- Tb4GaSbS9 [Aea2]: revPBE+D3 lattice constant a 13.398 Å, lattice constant b 13.673 Å, lattice constant c 13.816 Å; vs measured: a = 13.53, b = 13.85, c = 14.05 Å (293 K, diffraction, on the paper's own axes)